DFT results

Tl2Hg3Te4 [C2/c], on the r2SCAN+rVV10 structure; G0W0 from r2SCAN; theoretical Eg (direct) 1.42 eV [measured: optical gap 0.9 eV (at an unstated temperature)]
orthorhombic MnGdO₃; DFT (r2SCAN); theoretical Eg (direct) 0.17 eV
Cd₁₂Ge₁₇B₈O₅₈ [P-4, no. 81], single point on the r2SCAN geometry; PBE0; theoretical Eg (direct) 4.73 eV
Bi2Mo3O12 [P21/c]; DFT (r2SCAN); theoretical Eg (direct) 2.94 eV [measured: band gap 2.88 eV]
Ca3Fe2Si3O12 [Ia-3d]; optB86b-vdW; theoretical Eg (direct) 0.99 eV
B₆P [R-3m, no. 166], single point on the r2SCAN geometry; DD-r2SCANH; theoretical Eg (direct) 3.59 eV
Na2ZnGe2S6 [Cc]; r2SCAN+D3; theoretical Eg (direct) 2.80 eV [measured: band gap 3.25 eV]
Magnéli phase V₄O₇; r2SCANh; theoretical Eg (direct) 1.07 eV [measured: band gap 0.15 eV]
cotunnite-type PbBr₂; hybrid DFT (HSE06); theoretical Eg (direct) 4.14 eV [measured: optical gap 3.93 eV (8 K, two-photon excitation spectroscopy)]
BiRbGeS₄ [P2₁/c, no. 14], geometry: r2SCAN-rVV10; r2SCANh; theoretical Eg (direct) 2.76 eV
α-Zn₃P₂ [P4₂/nmc, no. 137], single point on the r2SCAN geometry; LAK; theoretical Eg (direct) 1.01 eV [measured: band gap 1.5 eV (300 K, direct)]
alpha-NbO₂; hybrid DFT (HSE06); theoretical Eg (direct) 1.60 eV